| formula | symmetry | system | functional | remark | result | lab value |
|---|---|---|---|---|---|---|
| triclinic Cd$_{2}$ZnTe$_{3}$ | P1, triclinic | neutral Cu interstitial defect, 36-atom cell, from the pure elements | HSE | doubtful: it includes the strain energy of another functional's geometry | formation energy 2.01 eV | - |
| orthorhombic V$_{11}$Mo | Immm, orthorhombic | - | r2SCAN-L | - | density of states within about 0.4 eV of the Fermi level 1.555 states/eV per atom | - |
| orthorhombic Al$_{15}$SiP$_{12}$As$_{4}$ | Imm2, orthorhombic | - | r²SCAN | - | lattice constant a 7.833 Å; lattice constant b 7.836 Å; lattice constant c 21.82 Å | - |
| triclinic MnBiNbO$_{5}$ | P1, triclinic | Pb incorporated on the Bi sublattice, 1 in 4 | WC | - | net spin moment of the cell 1 μB; largest spin moment on one atom 4.499 μB | - |
| monoclinic SrMg$_{6}$La$_{5}$ | C2/m, monoclinic | neutral antisite Mg on the La sublattice (site 3 of 3), 24-atom cell, from the pure elements | r²SCAN | - | formation energy 0.69 eV | - |
| (10$\bar{1}$0)-oriented hexagonal Ti$_{3}$Ru$_{2}$Sn$_{3}$ surface | P$\bar{6}$2m, hexagonal | 18.8 Å film | r²SCAN | - | work function 4.22 eV | - |
| trigonal Sr$_{3}$NbTi$_{2}$O$_{9}$ | P$\bar{3}$m1, trigonal | Cl incorporated on the O sublattice (next to 2 Ti), 1 in 27 | GGA-PBEsol | - | density of states within about 0.4 eV of the Fermi level 0.209 states/eV per atom | - |
| monoclinic ordered GaSe$_{0.5}$S$_{0.5}$ | P2/m, monoclinic | 2D form, 1 layer | MS0 | - | electron affinity 3.56 eV | - |
| (110)-oriented orthorhombic La$_{2}$OSe$_{2}$ surface | Cmc2$_{1}$, orthorhombic | 4.0 Å film | SevenNet-0 (machine-learned potential) | - | surface energy 0.57 J/m2 | - |
| monoclinic tellurium | C2, monoclinic | - | r2SCAN+D3(BJ) | - | volume 34.4 Å³/atom | Te (P3121): volume 33.94 Å³/atom (diffraction) |
| trigonal Ba$_{3}$Mg$_{5}$ZnSb$_{6}$ | P31m, trigonal | - | PET-OMat-S (machine-learned potential) | - | formation energy -0.71 eV/atom | - |
| Li2MgCdBi2 | P-4m2 | neutral Bi vacancy, 24-atom cell | HSE | - | computed gap between filled and empty levels 0.000 eV | - |
| hexagonal tantalum diboride | - | - | WC | - | density of states within about 0.4 eV of the Fermi level 0.316 states/eV per atom | - |
| (100)-oriented tetragonal Sc$_{2}$Cu$_{2}$In surface | P4/mbm, tetragonal | 3.6 Å film | HSE | - | work function 3.37 eV | - |
| rhombohedral lithium hexachloroiridate(IV) | R$\bar{3}$, rhombohedral | - | r2SCAN+D3(BJ) | - | density of states within about 0.4 eV of the Fermi level 0.487 states/eV per atom; spin polarisation near the Fermi level -50.27 %; largest spin moment on one atom 0.606 μB | - |
| (110)-oriented tetragonal ordered Mg$_{0.5}$Zn$_{0.5}$La surface | P4/mmm, tetragonal | 5.3 Å film | GGA-PBEsol | - | surface energy 0.90 J/m2 | - |
| CsCaInBr6 | P312 | (11-20) surface, 3.6 Å film | HSE | - | electron affinity 3.15 eV | - |
| trigonal ordered Hf$_{0.6}$Zr$_{0.4}$Se$_{1.2}$Te$_{0.8}$ | P3m1, trigonal | Ta incorporated on the Zr sublattice (site 1 of 2), 1 in 6 | LDA | doubtful: it includes the strain energy of another functional's geometry | substitution energy 1.80 eV | - |
| (010)-oriented monoclinic Hg$_{3}$S$_{2}$Te surface | Cc, monoclinic | 19.4 Å film | GGA-PBEsol | doubtful: the gap is so narrow that the bands may be crossed or inverted | computed band gap 0.14 eV | - |
| (100)-oriented tetragonal SrRuP surface | P4/nmm, tetragonal | 6.0 Å film | HSE | - | computed band gap 0.00 eV | - |
| monoclinic Hf$_{2}$FeSi$_{2}$ | C2/m, monoclinic | - | GGA-PBEsol | - | density of states within about 0.4 eV of the Fermi level 0.565 states/eV per atom | - |
| (110)-oriented tetragonal IrNiCu$_{2}$ surface | P4mm, tetragonal | 9.2 Å film | HSE | - | computed band gap 0.00 eV | - |
| iron(II) pyrophosphate | - | (010) slab, about 12 Å thick, with Co for the outermost Fe | HISS | doubtful: this k-mesh is coarse for a metal | ionization energy 6.57 eV | - |
| cubic CaMgRuH$_{6}$ | F$\bar{4}$3m, cubic | Fe incorporated on the Ru sublattice, 1 in 4 | HSE | - | computed widest gap near the Fermi level 3.875 eV; computed gap between filled and empty levels 3.875 eV | - |